| compound | symmetry | method | result | measured |
|---|---|---|---|---|
| Sr3MnTi2O9 | P-3m1 | r2SCAN+U | mean spins with what they induce (Mn) 3 μB | - |
| Al3Pu | R-3m | r²SCAN | formation energy -0.4 eV/atom | formation enthalpy = -180.7 kJ/mol (9-layer polytype, solution calorimetry) |
| Co4TaTi5 | P4/mmm | r²SCAN | interband ε2 (3 eV) 25; interband ε2 (5 eV) 9.7 | - |
| Sn2NiZr6H10 | P-62c | r²SCAN | resistivity times mean free path along worst axis 38.6 ×10⁻¹⁶ Ω m² | - |
| NpMnCsS3 | P2_1/m | r2SCAN+rVV10 | electron mass (along [101]) 0.95 m_e; electron mass (along b) 2.3 m_e; electron mass (at 2° from [10−1]) 5.1 m_e | - |
| Sr4CoRe2O12 | R-3m | r2SCAN+U | electron mass (in the ab plane) 1.9 m_e; electron mass (along c) 5.3 m_e | - |
| Mo2N (dimolybdenum nitride) | Pmm2 | r²SCAN | elastic constant (C44) 129 GPa; elastic constant (C55) 3.5 GPa; elastic constant (C66) 147 GPa | - |
| CdCuF4 | I4/mcm | r2SCAN+U | field gradient Vzz (Cu) -17.1 ×10²¹ V/m²; field gradient's asymmetry (Cu) 0.05; quadrupole coupling size (Cu) 90.8 MHz; highest NQR line (Cu) 45.4 MHz; field gradient Vzz (Cd) 2.45 ×10²¹ V/m²; field gradient's asymmetry (Cd) 0.00 | - |